Simulation summary

PBEsol run on Ni5Pb in R32 finished: K0 = 185 GPa
LDA run on cubic Na3Sb, +0.5% [001] uniaxial strain finished: energy difference ΔE with respect to the unstrained lattice = 0.027 meV/atom, tension-positive uniaxial stress = 0.046 GPa
HSE06 run on Ag2Au4Ca3Mg3 in #8 finished: cell volume per atom = 22.8 Å^3/atom
r2SCAN run on B3PAsSb in P3m1, at 2 GPa finished: cell length a = 3.425 Å, unit cell dimension c = 8.420 Å, mass per unit volume = 5.050 g/cm³, mean nearest-neighbor separation = 2.039 Å, minimum first-shell coordination distance d_min of B = 1.919 Å, longest B–neighbour distance in the first coordination sphere = 2.270 Å
PBEsol run on CaO4Sr3 in #221 finished: formation energy from the elements = -2.83 eV/atom
LDA run on Be3CdS3Se in R3m finished: cell volume per atom = 16.7 Å^3/atom
SOGGA run on InSe2Y in #166 finished: polycrystalline shear modulus in the Voigt-Reuss-Hill approximation = 26.14 GPa, Young's modulus (Voigt–Reuss–Hill average) = 65.25 GPa, second-order elastic constant C11 = 74.72 GPa, second-order elastic constant C12 = 19.43 GPa, second-order elastic constant C13 = 29.67 GPa
r2SCAN run on CdCo2Sc in #12 finished: net spin moment = 0.43 μB per atom
PET-OMat-S (machine-learned potential) run on NbTa3W2 in #123 finished: cell volume per atom = 17.5 Å^3/atom
LDA run on CGe2Pt3Ti3 in #119 finished: cell volume per atom = 15.9 Å^3/atom
r2SCAN run on AuGaNi2 in #65 finished: mass per unit volume = 12.21 g/cm³, mean nearest-neighbor separation = 2.599 Å, cell length a = 5.359 Å, b = 6.853 Å, unit cell dimension c = 2.845 Å, average nearest-neighbor distance at the 12-coordinate Ga site = 2.653 Å
PBEsol run on Al3Ge2PdSr3 in #189 finished: formation energy from the elements = -0.55 eV/atom
SCAN run on Cl6Cs2Pt in #225 finished: computed bandgap energy = 2.41 eV; vs experimental value: optical gap = 2.16 eV (powder)
r2SCAN0 run on LiBSe2 in I-42d, at 3 GPa finished: computed Eg^dir = 3.528 eV
HSE12s run on RhBiSe in P213, at 10 GPa finished: cell volume per atom = 19.3 Å^3/atom
LAK run on La2PdSn in P4/mmm finished: density of states within about 0.4 eV of the Fermi energy = 0.802 states/eV per atom
DD-RSH-CAM run on B3Ca5FO9 in #8, under 2 GPa pressure finished: computed bandgap energy = 8.57 eV
r2SCAN run on Hg4SSeTe2 in #121 finished: formation energy from the elements = -0.20 eV/atom
HISS+SOC run on MgPt2Ta in #25 finished: density of states within about 0.2 eV of the Fermi energy = 0.414 states/eV per atom, mean Fermi velocity ⟨vF⟩ = 5.796 10⁵ m/s
PBEsol run on CaLaSe2 in #166 finished: ⟨ρλ⟩ (orientational average) = 19.66 10⁻¹⁶ Ω m², (ρλ)_ab = 18.49 10⁻¹⁶ Ω m², ρλ figure of merit for c-axis transport = 22.52 10⁻¹⁶ Ω m², Voigt-Reuss-Hill Poisson ratio ν_VRH = 0.266, aggregate compressional wave velocity VP = 4.519 km/s, polycrystalline transverse sound velocity = 2.552 km/s
HSE06+BSE run on ClF2Na in #12 finished: ground-state direct-exciton binding energy = 3.925 eV
MS2 run on Nb4C2SiSn in P-6m2, on the lattice of Hf4C2SiSn finished: density of states within about 0.2 eV of the Fermi energy = 0.527 states/eV per atom
PBEsol run on CuNbZn in #187, with the lattice vectors of NbIrZn (remark: doubtful) finished: free-carrier plasma energy in the ab plane = 3.120 eV
MS2 run on Ga2GeNi2 in #164 (remark: doubtful: it includes the strain energy of another functional's geometry) finished: formation energy from the elements = -0.36 eV/atom
B3LYP run on B8 BaO, -2.4% [1-100] uniaxial strain finished: computed bandgap energy = 4.22 eV; vs experimental value: unstrained BaO (rocksalt, Fm-3m): band gap = 4.0 eV
HSE06 run on Mg4Se3Te in #221, (111) in-plane biaxial strain of +1% finished: lowest zone-center optical phonon frequency (negative if imaginary) = 56.10 cm-1
HSE06 run on LaBiAl2O6 in Imm2, +1.5% uniaxial strain along [100] finished: computed Eg^dir = 5.072 eV, energy difference ΔE with respect to the unstrained lattice = 2.288 meV/atom, tension-positive uniaxial stress = 4.422 GPa
PBEsol run on Ag2AuCl6K3 in #12 (remark: without LO-TO splitting) finished: ω_max(Γ) = 348 cm-1
PET-OMAD-S (machine-learned potential) run on BaPb3Se4 in Cmmm finished: formation energy from the elements = -0.89 eV/atom
WC run on GaPt3 in #221, with the lattice vectors of Pt3Pb (remark: without LO-TO splitting) finished: ω_max(Γ) = 122 cm-1
HSE06 run on Al2Ga3P2Sb3 in #160 finished: mass per unit volume = 4.524 g/cm³, mean nearest-neighbor separation = 2.494 Å, cell length a = 4.151 Å, unit cell dimension c = 50.95 Å, average nearest-neighbor distance at the 4-coordinate P site = 2.462 Å
HSE06 run on BrCl4IRb2Se in #107 (remark: doubtful: it includes the strain energy of another functional's geometry) finished: alloy formation enthalpy from the I4/mmm parent compounds Rb2SeCl4Br2 and Rb2SeCl4I2 = 3.442 meV/atom